Au2O3Se3S [P1, no. 1] / r2SCAN+rVV10 / D_calc 6.48 g cm⁻³ / formation energy with respect to competing phases 28 meV/atom / cohesive energy 3.57 eV per atom
TcN [Pm-3m, no. 221] / DFT-r2SCAN / incompressibility 350 GPa
MgTb2S4 [Fd-3m, no. 227] / DFT-r2SCAN / E_form -2.18 eV per atom
Cs26B2P6Te7 [P-3, no. 147] / DFT-r2SCAN / average volume per atom 45.4 Å³/atom
Mg3Ti3O8 [C2/m] / r2SCAN+U / maximum local moment m_max 0.62 μ_B / saturation magnetic polarisation Js 0.00 T / energy of the lowest non-ferromagnetic order relative to the ferromagnetic state -9 meV per magnetic atom
NiFe2Cl6 [C2/c] / r2SCAN+U+rVV10 / calculated direct gap Eg^dir 2.63 eV
Ti2VSiP5 [Pnma] / r2SCAN+rVV10 / cohesive energy 4.96 eV per atom / DOS(EF) 0.172 per eV per atom
Si3N4 [Pnma] / DFT-r2SCAN / incompressibility 279 GPa [measured: Si3N4 (P63/m): bulk modulus = 270 GPa (equation of state)]
K2CuMn2S4H [Pmc21, no. 26] / DFT-r2SCAN / calculated band-gap energy 1.93 eV
CuYLa2O5 [Cm, no. 8] / DFT-r2SCAN / average volume per atom 16.5 Å³/atom
ReTi2La4O12 [R-3, no. 148] / DFT-HSE06 / E_form -3.18 eV per atom
Si3As2S3 [P-1, no. 2] / r2SCAN+rVV10 / D_calc 2.91 g cm⁻³ / formation energy with respect to competing phases 49 meV/atom / cohesive energy 4.15 eV per atom